Calculated properties

When orthorhombic BaZn (Cmcm) is calculated with DFT (LDA), the volume is 30 Å³/atom. When trigonal SnGe7C4 (P3m1) (uniaxial strain ε = +1% along [11-20]) is calculated with DFT-r2SCAN, the volume is 16 Å³/atom. We ran HSE12s on monoclinic La2Rh2Ag (P2/m) (ε_biax = +1.2% in the (001) plane) and found that its volume is 24 Å³/atom. When ZrCu2In (Fm-3m) at ambient pressure is measured, the volume is 16.15 Å³/atom (diffraction). We ran DFT (LDA) on ZrCu2In (Fm-3m) (at 4 GPa) and found that its volume is 15 Å³/atom. When monoclinic CuAl2Se3Br (Cm) is calculated with DFT (LDA), the volume is 23 Å³/atom. When orthorhombic Ga5Sb3Te3 (Pmm2) is calculated with DFT-PBEsol, the volume is 30 Å³/atom. Measurements on NaNO3 (R-3c) find a volume of 12.69 Å³/atom (diffraction). When rhombohedral sodium nitrate (NaNO3) (R32) is calculated with DFT-PBEsol, the volume is 13 Å³/atom. When Sr3CuAg2As3 (R32) (-3% biaxial strain in the (10-10) plane) is calculated with PET-OMAD-S (machine-learned potential), the volume is 23 Å³/atom. When monoclinic KRb3AuICl2 (Pm) is calculated with r2SCAN+D3(BJ)-ATM, the volume is 39 Å³/atom. When H-phase Ti2AlC is calculated with DFT-r2SCAN, the volume is 14 Å³/atom. We ran DFT-r2SCAN on monoclinic In2AlGaTe3Se (Cm) and found that its volume is 31 Å³/atom. We ran MEAM (force field) on δ-Pd2Al3 (P-3m1) and found that its volume is 15 Å³/atom. We ran PET-OMAD-S (machine-learned potential) on tetragonal LiNa2BN2 (I4/mmm) and found that its volume is 13 Å³/atom. When orthorhombic InGa2NAs2 (Imm2) is calculated with DFT-r2SCAN, the volume is 20 Å³/atom. When tetragonal BaPtIn5 (P4/mmm) is calculated with SG4, the volume is 25 Å³/atom. We ran rVV10 on rhombohedral CdSiS3 (R-3) and found that its volume is 20 Å³/atom.